Formula & Symmetry & Theory & Remark & Result & experimental value \\
\hline
ordered Si0.5Ge0.5S2 & I41/a, #88 & GLLB-SC & - & directionally averaged hole effective mass (harmonic mean) 1.009 m_0 & - \\
MgCaSe2 & Cmcm, #63 & TM & doubtful & directionally averaged hole effective mass (harmonic mean) 0.422 m_0 & - \\
Pb2Mg2Se3Te & Cm, #8 & MS0 & - & directionally averaged hole effective mass (harmonic mean) 0.335 m_0 & - \\
CoC2N2S2 & P-1 & rVV10 & - & directionally averaged hole effective mass (harmonic mean) 1.410 m_0; VRH shear modulus G 13.59 GPa; E_Hill 35.49 GPa; Γ-point frequency of the computational cell's topmost phonon branch 2112 1/cm; maximum spin magnetic moment on a single atom 0.871 Bohr magnetons; νH 0.306 & CoC2N2S2 (C2/m): ordered moment 3.02 μB (for Co, at 1.5 K, by neutron diffraction, on a powder) \\